DFT results

Calculations on Pd<sub>2</sub>CaP<sub>2</sub> (No. 139) with PBEsol yield a DOS within ~0.2 eV of E<sub>F</sub> of 0.362 states/eV per atom, a VRH shear modulus G of 52.59 GPa, an E<sub>Hill</sub> of 138.8 GPa, a C<sub>11</sub> of 198.0 GPa, a C<sub>12</sub> of 64.74 GPa and a C<sub>13</sub> of 105.1 GPa.

Calculations on tetragonal CsO<sub>2</sub> with PBE+D3 yield a DOS within ~0.2 eV of E<sub>F</sub> of 2.297 states/eV per atom, a ⟨v<sub>F</sub>⟩ of 0.793 10⁵ m/s, a VRH shear modulus G of 6.15 GPa, an E<sub>Hill</sub> of 16.36 GPa, a C<sub>11</sub> of 25.92 GPa and a C<sub>12</sub> of 17.83 GPa.

Calculations on Mo<sub>2</sub>WTa (No. 216) with r2SCAN yield a DOS within ~0.2 eV of E<sub>F</sub> of 0.411 states/eV per atom, a ⟨v<sub>F</sub>⟩ of 7.588 10⁵ m/s, a VRH shear modulus G of 116.0 GPa, an E<sub>Hill</sub> of 304.0 GPa, a C<sub>11</sub> of 468.0 GPa and a C<sub>12</sub> of 167.2 GPa.

Calculations on bcc Li with r2SCAN yield a DOS within ~0.2 eV of E<sub>F</sub> of 0.436 states/eV per atom, a ⟨v<sub>F</sub>⟩ of 9.323 10⁵ m/s, a polarization-averaged intraband plasma energy of 6.972 eV and a ρ<sub>0λ</sub> averaged over transport directions of 9.639 10⁻¹⁶ Ω m². Measurements on Li (Im-3m) find a plasma energy of 6.4 eV (Drude fit to optical data).